Calculated properties

[HSE06] In3Al2N5 [Imm2]: calculated band gap = 1.80 eV; vs measured: Al0.40In0.60N (alloy, P63mc): optical gap = 2.3 eV (film, 298 K, apparent gap, high residual carrier concentration, optical transmittance)
[optB88-vdW] ScCu2Ga intermetallic [P4/mmm, No. 123]: calculated band gap = 0.00 eV
[r²SCAN] CaRu2GeP [I4mm, No. 107]: calculated band gap = 0.00 eV
[HSE06] magnesium ruthenium tin oxide MgRuSn2O6 [C2/m, No. 12]: calculated band gap = 0.00 eV
[PBEsol] Ti2NiAu intermetallic [P4mm, No. 99]: calculated band gap = 0.00 eV
[HSEsol+SOC] lead tin oxide PbSnO3 [R-3, No. 148], at the lattice parameters of CdSnO3: calculated band gap = 2.83 eV; vs measured: unstrained PbSnO3 (Fd-3m): band gap = 2.8 eV (powder, UV-vis diffuse reflectance)
[HSE06] CdHg3S2Te2 [R3m, No. 160]: calculated band gap = 0.00 eV
[HSE06] Cs3RbLi2P2 [Pm], +3% uniaxial strain along [100]: calculated band gap = 1.58 eV
[HISS] rubidium beryllium chloride RbBeCl3 [Cmc21, No. 36]: calculated band gap = 7.38 eV
[HSE06] CaCdOSe [P63mc]: calculated band gap = 2.10 eV
[r2SCAN+rVV10] CrMoPd8 intermetallic [P4/m, No. 83], at the lattice parameters of CrMoNi8: calculated band gap = 0.00 eV
[HSE06] gold indium germanide Au5InGe [P4/mmm, No. 123]: calculated band gap = 0.00 eV
[HSE06] ZrHfSn intermetallic [P4/nmm, No. 129]: calculated band gap = 0.00 eV
[PBEsol] Ta3Mn3Ir3AlTl2 [Imm2, No. 44]: calculated band gap = 0.00 eV
[r²SCAN] GeO2 [Pna21, No. 33], -0.5% uniaxial deformation along [100]: calculated band gap = 4.42 eV; vs measured: unstrained GeO2 (rutile, P42/mnm): band gap = 4.68 eV (10 K, optical absorption)
[r2SCAN+rVV10] Sn2SSe3 [P-3m1, No. 164], at the lattice parameters of Pt2SSe3 (remark: doubtful: the gap is so narrow that the bands may be crossed or inverted): calculated band gap = 0.04 eV
[BLYP] InAl2NAs2 [Imm2], -2.25% biaxial strain in the (100) plane, other dimensions held: calculated band gap = 0.22 eV
[optB86b-vdW] PbGe2Si2 [R3m, No. 160]: calculated band gap = 0.00 eV
[HSE06] beryllium copper indium telluride Be2CuInTe4 [I-42m, No. 121]: calculated band gap = 1.56 eV
[r2SCANh] CdGa2Se2Te2 [C2], on the lattice of MgGa2Se2Te2: calculated band gap = 2.04 eV
[HSE06] In4Sb3Bi [P-43m, No. 215]: calculated band gap = 0.00 eV
[PBEsol] francium palladium hydride FrPdH [Cmcm, No. 63]: calculated band gap = 0.91 eV
[HSEsol+SOC] Rh3Zn intermetallic [Pm-3m, No. 221]: calculated band gap = 0.00 eV
[r²SCAN] Ca4PdZn [P4/mmm]: calculated band gap = 0.00 eV